Q: What does r2SCAN+rVV10 give for cubic Ca₃PbS₄ [#221]?
A: The calculated density is 3.96 g/cc, the energy relative to competing phases is 19 meV/atom and the crystal binding energy relative to isolated atoms is 4.76 eV/atom.

Q: What does r²SCAN give for the tetragonal YNi₂Ge₃(112) surface [#139] (no spin)?
A: The WF is 4.1 eV.

Q: What does r2SCAN+rVV10 give for SiAs4Se8 [F-43m]?
A: The atomic volume is 25 Å³ per atom.

Task: estimate the HSE06 result for trigonal InSiO₃ [#162].
Answer: theoretical Eg 4.4 eV

Task: estimate the HSEsol result for trigonal Ba₈Bi₁₅PO₄₈ [#149].
Answer: theoretical Eg 2.6 eV

Task: estimate the HSE06+D3 result for Mo7(AsF6)F42 [Immm].
Answer: theoretical smallest direct gap 1.17 eV, calculated density 2.77 g/cc and energy relative to competing phases 46 meV/atom

Task: estimate the r2SCAN+rVV10 result for the (001) surface of LuOI [P4/nmm].
Answer: depth of the conduction band minimum below the vacuum level in semilocal DFT 2.78 eV and semilocal ionization energy 6.42 eV

Q: What does the study of a defect in HSE06 (with r2SCAN's lattice and size correction) give for Mo on V's site in Ba3V4O13 [C2/c]?
A: The deepest defect level from the nearest band edge (HSE06) is 1.41 eV and the impurity donor depth below the bottom of the conduction band with the HSE06 hybrid functional is 1.41 eV.

Task: estimate the r2SCAN+rVV10 result for the (131) surface of Zr3CuO [Cmcm].
Answer: surface energy γ 2.1 J/m2

Task: estimate the r2SCAN+rVV10 result for tetragonal Cd₄MnTe₅ [#82].
Answer: elongation of the equilibrium morphology 1.03, flatness of the Wulff polyhedron 1, Wulff area fraction of the main facet family 64 %, ⟨γ⟩_Wulff 0.40 J/m2, formation energy E_f of 5 nm NPs -0.407 eV/atom and equilibrium morphology sphericity 0.914

Task: estimate the the study of a defect (r2SCAN+rVV10, against HSE06's band edges, with one trapped carrier's self-interaction removed) result for phosphorus substituting for sulfur in monoclinic GaSBr₇ [#7].
Answer: defect formation energy (DFE) with EF at the center of the band gap, under defect-favoring growth conditions 0.70 eV

Q: What does r²SCAN give for Sc3Pt5 [Cmmm]?
A: The E_form is -1.2 eV/atom.

Task: estimate the r2SCAN+rVV10 result for the (10-11) surface of RbBiS2 [R-3m].
Answer: surface energy γ 0.4 J/m2

Q: What does r²SCAN give for the rhombohedral MnNi₄Al₃(011̄5) surface [#166]?
A: The WF is 4.4 eV.

Task: estimate the r2SCAN+rVV10 result for Tl4As2S5 [Cm].
Answer: E_form -0.3 eV/atom

Q: What does r²SCAN give for tetragonal Sc₃Rh₄Cu [#123]?
A: The current spin polarization (I_maj − I_min)/(I_maj + I_min) is 0.00 %, the lowest plasma frequency ωp along any direction is 4.44 eV, the largest principal plasma frequency is 4.79 eV, the ρλ figure of merit is 13.3 10⁻¹⁶ Ω m², the best-axis resistivity scaling figure of merit ρ0 × λ is 13.2 10⁻¹⁶ Ω m² and the product of bulk resistivity and mean free path along the least favourable axis is 13.5 10⁻¹⁶ Ω m².

Q: What does r²SCAN give for hexagonal YAl₃C₃ [#194]?
A: The E_form is -0.4 eV/atom.

Q: What does r²SCAN give for the cubic LiPdAl₂(221) surface [#225]?
A: The surface energy γ is 1.3 J/m2.

Task: estimate the r²SCAN result for orthorhombic K₂NiP₂ [#63].
Answer: atomic volume 24 Å³ per atom
In the lab, it shows a volume of 24.76 Å³/atom (diffraction).

Task: estimate the r2SCAN+rVV10 result for tetragonal Hg₄BeTe₅ [#82].
Answer: shear modulus G 17 GPa and Young modulus 45 GPa

Q: What does the study of a defect (r2SCAN, against HSE06's band edges) give for nickel in an interstitial position in trigonal Mg₂ZnO₃ [#164]?
A: The defect formation energy (DFE) with EF at the center of the band gap, under defect-favoring growth conditions is 4.17 eV and the formation energy of the interstitial with the Fermi level at midgap, referenced to the pure element is 4.17 eV.

Q: What does r²SCAN give for orthorhombic Hf₅Rh₂In₄ [#55]?
A: The E_form is -0.6 eV/atom.

Q: What does r²SCAN give for orthorhombic Pr₃Co₂Sn₇ [#65]?
A: The calculated density is 7.87 g/cc, the energy relative to competing phases is 14 meV/atom and the Fermi-level density of states is 0.60 per eV per atom.

Q: What does r²SCAN give for the L21 Rh₂MnGe(110) surface?
A: The surface energy γ is 1.5 J/m2.